First-principles data

Compound; Symmetry; System; Functional; Remark; Result; lab value
chalcopyrite CuInSe₂; -; -; DFT (PBEsol); -; atomic volume 24.0 Å³/atom; volume 24.30 Å³/atom (293 K, diffraction)
rhombohedral perovskite KNbO₃; -; -; DFT (PBE); -; atomic volume 13.4 Å³/atom; KNbO3 (P4mm): volume 12.98 Å³/atom (diffraction)
rhombohedral Ge₉Pb; R3m; -; SevenNet-0 (machine-learned potential); -; ΔEf 0.07 eV per atom; -
vacancy-ordered double perovskite Br₆K₂Sn; Fm3̄m; +1.6% (001) biaxial strain, out-of-plane dimension fixed; SevenNet-0 (machine-learned potential); -; "E_strain 1.177 meV atom⁻¹; average in-plane stress (tensile positive) 0.317 GPa"; -
tetragonal Ba₂O₉Sn₃Sr; P4/mmm; -1.5% biaxial strain parallel to (001); HSE06@PBE; -; computed minimum vertical band gap 3.640 eV; -
Ga3AlAs4; Pmm2; +3% uniaxial strain along [100]; DFT (PBE); -; "E_strain 6.316 meV atom⁻¹; uniaxial stress (+ tensile, − compressive) 2.829 GPa"; -
BiSbSe₄Sn; -; sheet; DFT (PBE); doubtful; VBM depth below vacuum 5.59 eV; -
cubic Ag₂CoSn; Fm3̄m; -; AM05; -; magnetic moment per atom 0.33 Bohr magnetons per atom; -
orthorhombic O₄SiSn; Cmmm; uniaxial ε_[100] = +1%, ε⊥ = 0; DFT-LDA; -; "E_strain 1.542 meV atom⁻¹; uniaxial stress (+ tensile, − compressive) 5.378 GPa"; -
monoclinic Al₃BN₄; Pm; -; GW (G0W0@PBE); -; computed minimum vertical band gap 5.781 eV; -
CuAlAs2P2; C2; -0.5% biaxial strain in the (001) plane; DFT (PBEsol); -; "cell length a 10.15 Å; unit cell dimension b 4.144 Å; cell parameter along the c axis 6.968 Å; theoretical density 4.536 g cm⁻³; average distance from each atom to its closest neighbor 2.326 Å; shortest center-to-vertex distance in the As coordination polyhedron 2.331 Å"; -
B2 RuTi; -; -; DFT (PBEsol); -; atomic volume 14.1 Å³/atom; volume 14.47 Å³/atom (diffraction)